First-principles data

With PBEsol, we obtain for Nb6InSn in Pm-3 a bulk modulus of 172 GPa.
With r²SCAN, we obtain for TaTi3N4 in Pm-3m, no. 221 a bulk modulus of 313 GPa.
With r2SCAN+rVV10, we obtain for aluminum arsenide (010) in Pbam, no. 55 a surface energy of 0.93 J/m².
Calculations on Fe9O10 in P-1 with HSE06, on the structure from r2SCAN+U yield an electronic permittivity of 5.72.
Calculations on Zn2MgP2 in P-3m1, no. 164 with HSE06 with spin-orbit coupling where it matters yield an electron effective mass of 0.23 electron masses.
Calculations on SrO2 in Pa-3 with r2SCAN+rVV10 yield a volume of 15.7 Å³ per atom. In experiments on SrO2 (I4/mmm), the volume is 13.76 Å³/atom (diffraction).
With r²SCAN, we obtain for SnAl4BaTe8 in C2, no. 5 a shear modulus of 13 GPa and a Young's modulus of 32 GPa.
Calculations on W3TaIn2O12 in Pn-3m, no. 224 with r2SCAN+rVV10 yield a density of 8.13 g/cm³, an energy above competing phases of 169 meV/atom, a cohesive energy of 6.21 eV/atom and a states at Fermi level of 0.30 per eV per atom.
With r²SCAN, we obtain for Zn2CoMn9N12 in Fmmm a bulk modulus of 233 GPa.
Calculations on K2Cu2Se3O9 in P2_1/c, no. 14 with r2SCAN+U yield a shear modulus of 28 GPa and a Young's modulus of 73 GPa.
Calculations on TiHf3Pb4O12 in Pm, no. 6 with HSEsol yield a calculated band gap of 3.82 eV.
Calculations on the (11-26) surface of Ba3Y4O9 in R3 with r²SCAN yield a surface energy of 1.09 J/m².
With r²SCAN, we obtain for Sn18Al14La6Ge2Sb19 in P-3m1, no. 164 a density of 5.11 g/cm³, an energy above competing phases of 38 meV/atom, a cohesive energy of 3.59 eV/atom and a states at Fermi level of 0.10 per eV per atom.
With HSE06, we obtain for ZnCdSb4 in P4_1, no. 76 a calculated band gap of 1.17 eV.
Calculations on KSbO3-type Os3Bi3O11 (100) with r²SCAN yield a work function of 4.45 eV.
With r²SCAN, we obtain for BiScO3 in R-3 a bulk modulus of 117 GPa.
Calculations on Mo2WTa in Fm-3m, no. 225 with r²SCAN yield a formation energy of -0.14 eV per atom.
Calculations on PbSb2 in P4/nmm, no. 129 with r2SCAN+rVV10 yield a magnetic moment of 0.00 μB per atom.
With r²SCAN, we obtain for the (110) surface of TaMo3 in P4/mmm a surface energy of 3.05 J/m².
With Boltzmann equation in PET-OMat, on a structure that the potential relaxed and DFT didn't, we obtain for Ga2Tb4O9 in P2_1/c, no. 14 (temperature: 300) a mean lattice thermal conductivity at 300 K by the Boltzmann equation in a learned potential of 1.81 W/(m K), a lattice thermal conductivity in its best direction at 300 K by the Boltzmann equation in a learned potential of 2.09 W/(m K), a lattice thermal conductivity in its worst direction at 300 K by the Boltzmann equation in a learned potential of 1.58 W/(m K), a ratio of the best direction's lattice thermal conductivity to the worst's at 300 K by the Boltzmann equation in a learned potential of 1.32, a mean lattice thermal conductivity with one isotope of each element at 300 K by the Boltzmann equation in a learned potential of 1.81 W/(m K) and a mean width of the phonons, as a share of their frequency, at 300 K by the Boltzmann equation in a learned potential of 3.90 %.
With r²SCAN, we obtain for BiLaTe in P4/nmm, no. 129 a magnetic moment of 0.00 μB per atom.
Calculations on Sn2TiHfO6 in R-3, no. 148 with r²SCAN yield a density of 7.09 g/cm³ and a cohesive energy of 5.95 eV/atom.
Calculations on Be3Ga2Ge3N8 in P-4 (temperature: 300) with Boltzmann equation in PET-MAD, on a structure that the potential relaxed and DFT didn't yield a mean lattice thermal conductivity at 300 K by the Boltzmann equation in a learned potential of 58.63 W/(m K), a lattice thermal conductivity in its best direction at 300 K by the Boltzmann equation in a learned potential of 59.45 W/(m K), a lattice thermal conductivity in its worst direction at 300 K by the Boltzmann equation in a learned potential of 58.21 W/(m K), a ratio of the best direction's lattice thermal conductivity to the worst's at 300 K by the Boltzmann equation in a learned potential of 1.02, a mean lattice thermal conductivity with one isotope of each element at 300 K by the Boltzmann equation in a learned potential of 66.69 W/(m K) and a mean width of the phonons, as a share of their frequency, at 300 K by the Boltzmann equation in a learned potential of 0.27 %.
With r²SCAN, we obtain for MoTi2Zr2 in R-3m, no. 166 a ratio of the second-greatest to the greatest of the three principal plasma energies of 1, a share of sunlight that a flat surface absorbs of 39 %, a transmittance of daylight through a film 10 nm thick of 16 %, a plasmonic quality −ε1/ε2 at 633 nm of 0.00, a reflectance at 633 nm of 61 % and a contrast of the reflectance between polarisations at 633 nm of 7 points.